| crystal | space group | lab value | method | atomic volume [Å³/atom] |
|---|---|---|---|---|
| Ca5 F1 O12 P3 | P63/m | volume 12.52 Å³/atom (diffraction) | AM05 | 12 |
| α-SnS | - | volume 24.54 Å³/atom (diffraction) | LAK | 29 |
| α-LiFePO4 | - | volume 10.39 Å³/atom (293 K, diffraction) | r2SCAN+U | 10 |
| BaNd2Ti3O10 | P21/m | volume 12.99 Å³/atom (diffraction) | PBE+D3 | 13 |
| CaI2 | P-3m1 | - | BEEF-vdW | 45 |
| orthorhombic CuGeO3 | - | volume 11.98 Å³/atom (diffraction) | HSE06 | 13 |
| NaLiHSiB3O8 | P21/c | volume 9.90 Å³/atom (298 K, diffraction) | rev-vdW-DF2 | 10 |
| CsCl-type LaAg | - | volume 26.58 Å³/atom (diffraction) | PET-MAD (a learned potential that was trained on r2SCAN), at its own relaxed structure and not DFT's | 27 |
| La5 Si3 | I4/mcm | volume 28.05 Å³/atom (diffraction) | PBE | 28 |
| Cs2 Hg1 Se8 Sn3 | P212121 | volume 33.20 Å³/atom (293 K, diffraction) | AM05 | 37 |
| sillenite Bi12TiO20 | - | volume 16.09 Å³/atom (293 K, diffraction) | PBEsol | 16 |
| FeBr2 | P-3m1 | volume 25.63 Å³/atom (293 K, diffraction) | r2SCAN0 | 27 |